Calculated properties

- FeNbP in Pnma: r2SCAN formation enthalpy -0.79 eV atom⁻¹
- Ni5Sb in R32: r2SCAN formation enthalpy -0.02 eV atom⁻¹
- NaCaAl4 in R-3m: r2SCAN formation enthalpy -0.17 eV atom⁻¹
- CrMg3S4 in I4/mcm: HSE06 formation enthalpy -1.44 eV atom⁻¹
- MoW3O8 in P1: r2SCAN formation enthalpy -2.11 eV atom⁻¹
- Ge3As2Te3 in R3m: r2SCAN+D4 formation enthalpy 0.00 eV atom⁻¹
- Cr2MgS4 in Fd-3m: r2SCAN formation enthalpy -1.25 eV atom⁻¹
- BaSn5 in P6/mmm: LDA formation enthalpy -0.36 eV atom⁻¹
- LiNbO3-type TiMgO3 in R3c: r2SCAN+rVV10 formation enthalpy -3.27 eV atom⁻¹; vs experiment: TiMgO3 (R-3): formation enthalpy -1571.8 kJ/mol (298 K)
- Os3Ni2Hf3B2 in Pmma: r2SCAN formation enthalpy -0.67 eV atom⁻¹
- NiNaN in P4_2/mmc: r2SCAN+rVV10 formation enthalpy -0.02 eV atom⁻¹
- NaO2 in Immm: r2SCAN+rVV10 formation enthalpy -0.89 eV atom⁻¹; vs experiment: NaO2 (Fm-3m): formation enthalpy -260.2 kJ/mol (298 K)
- BiHgO2I in P21/m: r2SCAN+D4 formation enthalpy -0.85 eV atom⁻¹
- ZrTh2Te7 in P2_1/m, ISPIN = 1: r2SCAN+rVV10 formation enthalpy -1.10 eV atom⁻¹
- Rb2Ba2U2O9 in C2: r2SCAN formation enthalpy -3.08 eV atom⁻¹
- CsBi2F7 in P63/mmc: PBE formation enthalpy -2.49 eV atom⁻¹
- CoLaO3 in R-3c: r2SCAN formation enthalpy -2.52 eV atom⁻¹; vs experiment: formation enthalpy -1232 kJ/mol, or -2.554 eV/atom (powder, 298.15 K, acid solution calorimetry)
- TiRu3Os2Al4 in P4/mmm: r2SCAN formation enthalpy -0.69 eV atom⁻¹
- CuNi4La in P6/mmm: r2SCAN formation enthalpy -0.23 eV atom⁻¹
- Pr2O3 in C2/m: r2SCAN formation enthalpy -3.58 eV atom⁻¹; vs experiment: Pr2O3 (phase not stated): formation enthalpy -3.86 eV/atom (298 K)
- NbTaNa2O6 in R3: r2SCAN formation enthalpy -2.82 eV atom⁻¹
- CaMnCoGe2 in P4/mmm: r2SCAN formation enthalpy -0.44 eV atom⁻¹
- Mg3V2O5 in R3m: r2SCAN+U formation enthalpy -2.65 eV atom⁻¹
- ZrH4Si2O4 in P-4m2: r2SCAN+D4 formation enthalpy -1.72 eV atom⁻¹